First-principles data

With PBE+D3(BJ), we obtain for Cs2IBr (space group P4/mmm) (1 + 1 superlattice) a calculated band gap Eg of 4.1 eV.

With DFT (PBEsol), we obtain for LaScAl2O6 (space group P4/mmm, No. 123) (1/1 superlattice) a θD^el of 737.0 K.

Calculations on Co4Mn2TiSb (space group P4/mmm, No. 123) (1/1 superlattice) with DFT (PBE) yield a D_calc of 8.201 g/cm^3, an average nearest-neighbour interatomic distance of 2.552 Å, an a-axis lattice constant of 4.184 Å, a cell length c of 5.958 Å, an avg. distance from Ti to its 8 NNs of 2.536 Å and an avg. distance from Sb to its 8 NNs of 2.601 Å.

Calculations on AgAuCu2Sn2 (space group P4/mmm, No. 123) (2/2 superlattice) with DFT (PBEsol) yield a N(E) within ~0.4 eV of EF of 0.324 states/eV per atom.

Calculations on HfIn (space group Pnma, No. 62) with DFT (PBEsol) yield an a-axis lattice constant of 7.536 Å, a b-axis lattice constant of 4.086 Å, a cell length c of 5.687 Å, a D_calc of 11.13 g/cm^3, an average nearest-neighbour interatomic distance of 2.826 Å and an avg. distance from Hf to its 7 NNs of 2.988 Å.

Calculations on Zn3Cd3S2Se2Te2 (space group Pm) (1 + 1 superlattice) with PET-OMat-S (machine-learned potential) yield a bulk elastic modulus of 48 GPa.

Calculations on a 2D form of MoTe2 (molybdenum ditelluride) (bilayer, 180° twist, Te on top of Te) with PBE+D3(BJ) yield an EA of 3.8 eV.

With PW91, we obtain for Ti2HfSiS8 (space group Pmma, No. 51) (2/2 superlattice) a N(E) within ~0.4 eV of EF of 0.167 states/eV per atom.

With HSE06 hybrid DFT, we obtain for GaAlAsP (space group Pm, No. 6) (1/1 superlattice) a calculated band gap Eg of 2.0 eV.

With DFT-LDA, we obtain for Ba2CuO2Br (space group R-3m, No. 166) a mean atomic volume of 25 Å3/atom. In the lab, it shows a volume of 25.94 Å³/atom (diffraction).

Calculations on a sheet of InSbSe2Te (two layers, parallel, Te over Se) with r2SCAN meta-GGA (remark: doubtful) yield an ionization potential of 5.9 eV.

Calculations on a 2D form of Hf2N2IBr with HSE06@PBE (remark: doubtful) yield an EA of 3.9 eV.

Calculations on a 2D form of GaTe (gallium(II) telluride) (2L, θ = 180°, Te atop Ga) with GLLB-SC yield a calculated Eg^dir of 1.957 eV.

With optB86b-vdW, we obtain for half-Heusler MnCoSb (space group F-43m) a magnetization M of 1.0 μB per atom. Experimentally, it has a saturation moment per atom of 1.33 μB (C1b).

With DFT (PBEsol), we obtain for Cu3Te2 (space group P4mm, No. 99) a N(E) within ~0.4 eV of EF of 0.390 states/eV per atom.

With AM05, we obtain for ZrTiNbN3 (space group P3m1, No. 156) a formation energy from the elements of -1.8 eV/atom.

Calculations on a 2D form of IrO2 (iridium dioxide) (bilayer, parallel stacking, O over O) with rev-vdW-DF2 yield a calculated band gap Eg of 0.0 eV.

Calculations on ZnCdSeTe (space group P3m1, No. 156) (3/3 superlattice) with PET-OMat-S (machine-learned potential) yield a mean atomic volume of 30 Å3/atom.

Calculations on ZrSnSe2S2 (space group Cmmm, No. 65) (3/3 superlattice) with SCAN yield a N(E) within ~0.4 eV of EF of 0.149 states/eV per atom.

With DFT (PBEsol), we obtain for WSiC2 (space group P63mc, No. 186) a mean atomic volume of 12 Å3/atom.

Calculations on Ag2AlInTe4 (space group I-4, No. 82) (1/1 superlattice) with MACE-MPA-0 (machine-learned potential) yield a θD^el of 160.0 K.

Calculations on InAlGaN3 (space group Pmm2, No. 25) (1/1 superlattice) with DFT (PBE) yield a mean atomic volume of 13 Å3/atom.

With DFT (PBEsol), we obtain for ordered Mg0.5Cd0.5S (space group I-42d, No. 122) an average electron effective mass of 0.21 m_e.

With DFT-LDA, we obtain for cubic perovskite MgAgF3 (space group Pm-3m, No. 221) (remark: doubtful) a hole conductivity effective mass (directional harmonic mean) of 2.895 m_e.

Calculations on a 2D form of PtSSe (2L, θ = 180°, Se atop S) with PET-OMat-S+D3(BJ) (machine-learned potential) yield an interlayer binding energy of the bilayer of 0.303 J m⁻².

With DFT (PBEsol), we obtain for CuNiMnIn (space group P4/mmm, No. 123) (2/2 superlattice) a D_calc of 8.851 g/cm^3, an average nearest-neighbour interatomic distance of 2.601 Å, an a-axis lattice constant of 4.233 Å, a cell length c of 12.23 Å, an avg. distance from Ni to its 8 NNs of 2.583 Å and an avg. distance from Cu to its 8 NNs of 2.639 Å.

With HSE03, we obtain for a 2D form of InTe (indium monotelluride) (bilayer, parallel stacking, Te over Te) an EA of 3.8 eV.

Calculations on Cd3HgSeSTe2 (space group P3m1, No. 156) (2/2 superlattice) with DFT-LDA yield a formation energy from the elements of -0.4 eV/atom.

With rev-vdW-DF2, we obtain for a 2D form of VTe2 (vanadium ditelluride) (two stacked monolayers, same orientation, tellurium over hollow sites) (remark: doubtful) a N(E) within ~0.2 eV of EF of 0.325 states/eV per atom and a spin polarisation near the Fermi level of -23.11 %.

With DFT-LDA, we obtain for K4Cl2IBr (space group P2/c, No. 13) (2/2 superlattice) a formation energy from the elements of -2.0 eV/atom.

With DFT (PBEsol), we obtain for Si3GeSn2 (space group Cm, No. 8) an avg. distance from Ge to its 4 NNs of 2.478 Å.

Calculations on a 2D form of MoSTe with r2SCAN+rVV10 yield a calculated Eg^dir of 1.516 eV.